DFT results

| crystal | space group | case | functional | remark | result | experimental value |
|---|---|---|---|---|---|---|
| cubic molybdenum mononitride | F-43m | - | rSCAN | - | electronic DOS in a window of about ±0.2 eV centered on the Fermi energy 1.070 states/eV per atom; average vF 3.702 10⁵ m/s | - |
| orthorhombic Ba2SrTi3O9 | Amm2 | - | MACE-MPA-0 (machine-learned potential) | without LO-TO splitting | highest-frequency Γ mode without LO–TO splitting 782 cm⁻¹ | - |
| hexagonal Nb5N6 | P6_3/mcm | uniaxially strained by +3.6% along [11-20] | DFT (PBEsol) | - | lattice constant c 10.23 Å; density 7.471 g/cm^3; mean NN distance 2.133 Å; shortest Nb–neighbor distance in the first coordination shell 2.115 Å; longest Nb–neighbour distance in the first coordination sphere 2.209 Å; avg. transverse strain εT -0.859 % | unstrained Nb5N6 (P63/mcm): a = 5.193, c = 10.38 Å (diffraction) |
| monoclinic Ta3CN2 | C2/m | uniaxially strained by +1% along [100] | PET-OMAD-S (machine-learned potential) | - | volume 10.7 Å³/atom | - |
| rhombohedral ordered Sc0.75In0.25N | R-3m | - | PET-OMat-S (machine-learned potential) | - | bulk modulus B 184 GPa | - |
| Li2CaTa2O7 | I4/mmm | - | DFT (PBEsol) | - | hole eff. mass (directional harmonic avg.) 1.577 m0 | - |
| tetragonal Ta2Co | I4/mcm | - | DFT (PBEsol) | - | density 15.48 g/cm^3; mean NN distance 2.543 Å; lattice parameter a 6.059 Å; lattice constant c 4.920 Å; mean Co-site bond distance (CN = 10) 2.560 Å | a = 6.116, c = 4.969 Å (diffraction) |
| Li2TaNbO6 | Amm2 | at 5 GPa | SevenNet-0 (machine-learned potential) | - | volume 13.6 Å³/atom | - |